Crystal & Symmetry & System & experiment & Functional & Remark & Result \\
\hline
Hf$_{2}$Ge & I4/mcm & strained +4.5% in shear between [001] and [110] & - & TASK & - & density of states N(E) averaged over approximately E$_{F}$ ± 0.2 eV 0.276 states/eV per atom \\
RuDyAsO & P4/nmm & at the lattice parameters of LaRuAsO & RuDyAsO (Pmmn): ordered moment 7.6 μB (for Dy, give or take 0.1, at 1.5 K, by neutron diffraction, on a polycrystal) & PBEsol & - & density of states N(E) averaged over approximately E$_{F}$ ± 0.2 eV 2.128 states/eV per atom; spin polarization ratio near the Fermi energy -84.20 %; maximum atom-resolved spin moment 4.699 μ_B \\
Cu$_{2}$NiIr & Pmm2 & - & - & r2SCAN+rVV10 & - & density of states N(E) averaged over approximately E$_{F}$ ± 0.2 eV 1.129 states/eV per atom; Fermi-surface average of v$_{F}$ 2.519 10⁵ m/s \\
AuPtPd$_{2}$ & P4/mmm & - & - & optB86b-vdW & - & density of states N(E) averaged over approximately E$_{F}$ ± 0.2 eV 1.597 states/eV per atom; Fermi-surface average of v$_{F}$ 2.571 10⁵ m/s \\
rocksalt ZrC & Fm-3m & ε = +2% along [111], all other strain components zero & - & LDA & - & density of states N(E) averaged over approximately E$_{F}$ ± 0.2 eV 0.158 states/eV per atom; Fermi-surface average of v$_{F}$ 5.298 10⁵ m/s \\
Ni$_{8}$CrV & P4/m & +2.4% biaxial strain parallel to (001) & - & optB86b-vdW & - & density of states N(E) averaged over approximately E$_{F}$ ± 0.2 eV 1.327 states/eV per atom; E$_{strain}$ 8.863 meV per atom; mean biaxial stress (tension positive) 5.158 GPa \\
AgNb$_{8}$ & I4/mmm & - & - & HSE06 & - & density of states N(E) averaged over approximately E$_{F}$ ± 0.2 eV 0.765 states/eV per atom \\
In4NAs3 & Amm2 & - & - & PBEsol+D3(BJ) & - & density of states N(E) averaged over approximately E$_{F}$ ± 0.2 eV 0.168 states/eV per atom \\
VF$_{2}$Cl$_{2}$ & P2/c & at 6 gigapascals & - & rVV10 & doubtful: two programs disagree under rVV10 & density of states N(E) averaged over approximately E$_{F}$ ± 0.2 eV 0.627 states/eV per atom \\
PtSbSe & Pmn2$_{1}$ & - & - & BEEF-vdW & - & density of states N(E) averaged over approximately E$_{F}$ ± 0.2 eV 0.508 states/eV per atom \\
MoTa$_{3}$Si$_{2}$ & Fmm2 & - & - & HSE06 & - & density of states N(E) averaged over approximately E$_{F}$ ± 0.2 eV 0.568 states/eV per atom \\
GeHgSeTe & P-6m2 & - & - & rVV10 & - & density of states N(E) averaged over approximately E$_{F}$ ± 0.2 eV 0.085 states/eV per atom \\
ZrAgAu4 & F-43m & - & - & vdW-DF-C09 & - & density of states N(E) averaged over approximately E$_{F}$ ± 0.2 eV 0.601 states/eV per atom \\
AlAu$_{4}$Mg$_{3}$ & P4/mmm & - & - & optB86b-vdW & - & density of states N(E) averaged over approximately E$_{F}$ ± 0.2 eV 0.305 states/eV per atom \\
Sr2Ni2Si5Ge & Amm2 & at 4 GPa & - & r2SCAN & - & density of states N(E) averaged over approximately E$_{F}$ ± 0.2 eV 0.282 states/eV per atom \\
RuO2 & P42/mnm & -0.75% biaxial strain in the (001) plane & - & r2SCAN+SOC & - & density of states N(E) averaged over approximately E$_{F}$ ± 0.2 eV 0.493 states/eV per atom; E$_{strain}$ 1.601 meV per atom; mean biaxial stress (tension positive) -3.418 GPa \\
ZnRh$_{3}$Y$_{2}$ & R-3m & - & - & HSE06 & - & density of states N(E) averaged over approximately E$_{F}$ ± 0.2 eV 0.431 states/eV per atom \\
PtRhWV & Pmmm & - & - & r2SCAN & - & density of states N(E) averaged over approximately E$_{F}$ ± 0.2 eV 0.516 states/eV per atom; Fermi-surface average of v$_{F}$ 6.012 10⁵ m/s \\
NiAlGe & F-43m & at 4 GPa & - & HSE06 & - & density of states N(E) averaged over approximately E$_{F}$ ± 0.2 eV 0.265 states/eV per atom; Fermi-surface average of v$_{F}$ 11.34 10⁵ m/s \\
SnAg$_{3}$ & I4/mmm & - & - & r2SCAN+rVV10 & - & density of states N(E) averaged over approximately E$_{F}$ ± 0.2 eV 0.268 states/eV per atom; Fermi-surface average of v$_{F}$ 9.735 10⁵ m/s \\
HfZrNiSi3 & Amm2 & on the lattice of HfTiNiSi3 & - & PBEsol & - & density of states N(E) averaged over approximately E$_{F}$ ± 0.2 eV 0.555 states/eV per atom \\
Mg$_{2}$SbN & R-3m & at the lattice parameters of Mg$_{2}$BiN & - & HSE06 & - & density of states N(E) averaged over approximately E$_{F}$ ± 0.2 eV 0.094 states/eV per atom \\
Cu$_{3}$Ir$_{2}$Pt & P-6m2 & +2.25% equibiaxial strain in (0001), other strain components zero & - & optB88-vdW & - & density of states N(E) averaged over approximately E$_{F}$ ± 0.2 eV 1.200 states/eV per atom; E$_{strain}$ 22.91 meV per atom; mean biaxial stress (tension positive) 11.02 GPa \\
L12-ordered Pt$_{3}$Co & - & -1.5% biaxial strain parallel to (001) & unstrained Pt3Co (L1_2 ordered, Pm-3m): ordered moment 1.64 μB (for Co, bulk, chemically ordered, polarized neutron scattering) & r2SCAN & - & density of states N(E) averaged over approximately E$_{F}$ ± 0.2 eV 0.794 states/eV per atom; Fermi-surface average of v$_{F}$ 4.185 10⁵ m/s; spin polarization ratio near the Fermi energy -12.29 %; maximum atom-resolved spin moment 2.270 μ_B; E$_{strain}$ 6.968 meV per atom; mean biaxial stress (tension positive) -5.342 GPa \\
BaCuAlSi2 & I-4m2 & -0.8% uniaxial strain along [001] & - & HSE06 & - & density of states N(E) averaged over approximately E$_{F}$ ± 0.2 eV 0.149 states/eV per atom; E$_{strain}$ 0.346 meV per atom; uniaxial stress (+ tensile, − compressive) -0.805 GPa \\
Ru3Pt & Pm-3m & on the lattice of Fe3Pt & - & r2SCAN & - & density of states N(E) averaged over approximately E$_{F}$ ± 0.2 eV 0.883 states/eV per atom; Fermi-surface average of v$_{F}$ 6.840 10⁵ m/s \\
CuCoWTi & Pmmm & uniaxial strain ε = +2% along [001] & - & OFR2 & - & density of states N(E) averaged over approximately E$_{F}$ ± 0.2 eV 0.878 states/eV per atom; Fermi-surface average of v$_{F}$ 3.799 10⁵ m/s; E$_{strain}$ 2.401 meV per atom; uniaxial stress (+ tensile, − compressive) 3.336 GPa \\
PbGe$_{2}$ & I4$_{1}$/amd & at the lattice parameters of SnGe$_{2}$ & - & r2SCAN & - & density of states N(E) averaged over approximately E$_{F}$ ± 0.2 eV 0.110 states/eV per atom \\
Sr2PtAgN & P4/mmm & - & - & r2SCAN & - & density of states N(E) averaged over approximately E$_{F}$ ± 0.2 eV 0.379 states/eV per atom; ab-plane unscreened plasma frequency 3.188 eV; direction-averaged resistivity scaling figure of merit (ρ$_{0λ}$) 21.29 10⁻¹⁶ Ω m²; ρ$_{0λ}$ within the basal plane 31.93 10⁻¹⁶ Ω m²; ρλ along the c-axis 12.77 10⁻¹⁶ Ω m² \\
Mg$_2$AuCu & P4/mmm & - & - & LDA & - & density of states N(E) averaged over approximately E$_{F}$ ± 0.2 eV 0.282 states/eV per atom; Fermi-surface average of v$_{F}$ 11.33 10⁵ m/s \\
ZnAgCu$_{2}$ & P4/mmm & - & - & BLYP & - & density of states N(E) averaged over approximately E$_{F}$ ± 0.2 eV 0.289 states/eV per atom; Fermi-surface average of v$_{F}$ 11.07 10⁵ m/s \\
InPtRhTi & I-4m2 & at the lattice parameters of ScRhPtIn & - & r2SCAN+SOC & - & density of states N(E) averaged over approximately E$_{F}$ ± 0.2 eV 0.649 states/eV per atom; Fermi-surface average of v$_{F}$ 2.192 10⁵ m/s \\